DFT results

| Crystal | Space group | Case | Theory | Remark | V/N [Å^3/atom] | lab value |
|---|---|---|---|---|---|---|
| Hg2Ge2SeS | Fmm2, no. 42 | - | DFT (PBEsol) | - | 23.8 | - |
| C8H9NOS | P-1, no. 2 | at 3 gigapascals | MACE-MPA-0+D3(BJ) (machine-learned potential) | - | 9.3 | C8H9NOS (P-1) at ambient pressure: volume 10.35 Å³/atom (223 K, diffraction) |
| C2H12Ga2N2 | P21/c, no. 14 | - | HSE06+D3 | - | 9.7 | - |
| Fe5PdNi6 | Cmmm, no. 65 | uniaxially strained by -3% along [100] | EAM (force field) | - | 11.6 | - |
| Hf2CoNiSi4 | Pm, no. 6 | - | r2SCAN meta-GGA | - | 13.7 | - |
| Pd4AgAu2 | C2, no. 5 | Imm2 ordered phase | EAM (force field) | - | 15.6 | - |
| LaOs2Hg2C | P4/mmm, no. 123 | - | DFT (PBEsol) | - | 18.0 | - |
| Ca2CrP3 | P-1, no. 2 | - | HSE06 hybrid DFT | - | 20.3 | - |
| Ir6Cu3AlIn2 | C2/m, no. 12 | - | DFT (PBEsol) | - | 14.3 | - |
| PtRuNiSi3 | Pm, no. 6 | - | HSE06 hybrid DFT | - | 12.8 | - |
| Ba2HfBiO6 | R-3, no. 148 | - | DFT (PBEsol) | - | 15.3 | - |
| CV2 | P-3m1 | - | GFN1-xTB (tight binding) | - | 10.8 | CV2 (Pbcn): volume 10.99 Å³/atom (diffraction) |
| Rh8CuNi | P4/mmm, no. 123 | at 16 gigapascals | DFT (PBEsol) | - | 12.4 | - |
| Ra2LaOsO6 | Fm-3m, no. 225 | (001)-plane biaxial strain: +2% | r2SCAN meta-GGA | - | 16.8 | - |
| CrNi3 | Pmmm, no. 47 | - | MEAM (force field) | - | 11.1 | - |
| C3H5NTe2 | P-1, no. 2 | - | HSE06+D3(BJ) | - | 14.5 | - |
| Sc2HfNiCu2Al3 | Amm2 | - | PET-OMat-S (machine-learned potential) | - | 16.3 | - |
| CrGa | I41/amd | - | r2SCAN meta-GGA | not the ground state; doubtful | 16.1 | CrGa (R-3m): volume 13.78 Å³/atom (diffraction) |
| TaTiSi4 | P2/c | -1.5% biaxial strain in the (100) plane | r2SCAN meta-GGA | - | 13.9 | - |
| Sr2NiAg | P63/mmc, no. 194 | - | DFT (PBEsol) | - | 31.6 | - |
| CeNiAl2 | Cmcm | - | SevenNet-l3i5 (machine-learned potential) | - | 18.6 | - |
| VMnFeMg | P-43m, no. 215 | - | PET-OMat-S (machine-learned potential) | - | 13.7 | - |
| TiNbS | P4/nmm, no. 129 | - | GFN1-xTB (tight binding) | doubtful: it relaxed to a cell whose proportions differ from the given one's by over 8% | 15.5 | - |
| PoSe3 | Im-3m | - | r2SCAN meta-GGA | - | 25.9 | - |
| CBrN | Pmmn, no. 59 | - | HSE06+D3 | - | 24.0 | - |
| Sr3LaAg4 | R-3m, no. 166 | - | DFT (PBEsol) | - | 27.7 | - |
| Ti2Co3Ga | R-3m, no. 166 | - | MACE-MPA-0 (machine-learned potential) | - | 13.0 | - |
| Ga2Al2NSb3 | Cm, no. 8 | - | PET-OMat-S (machine-learned potential) | - | 23.8 | - |
| IrIn4 | Im-3m, no. 229 | - | HSEsol | - | 23.5 | - |
| orthorhombic silicon disulfide | - | (010)-plane biaxial strain: -4.5% | rev-vdW-DF2 | - | 23.0 | unstrained SiS2 (Ibam): volume 24.65 Å³/atom (diffraction) |
| Mg2SnTe4 | I-42m, no. 121 | - | r2SCAN meta-GGA | - | 36.6 | - |
| WZnGa2 | I-4m2, no. 119 | - | BEEF-vdW | - | 15.2 | - |